Q: What does r2SCAN give for LiNbO3-type LiTaO3 (-1.5% axial strain in the [0001] direction)?
A: The mean atomic volume is 10.4 Å3/atom.
Measurements on unstrained LiTaO3 (R3c) find a volume of 10.56 Å³/atom (diffraction).

Task: estimate the PBEsol result for AuBiO2 (C2/m).
Answer: K_0 67 GPa

Task: estimate the LDA result for Mo2Si (molybdenum silicide) (I4/mcm).
Answer: density of states N(E) averaged over approximately E_F ± 0.2 eV 0.776 states/eV per atom

Task: estimate the PBEsol result for intermetallic MgAgBi (P63mc).
Answer: K_0 55 GPa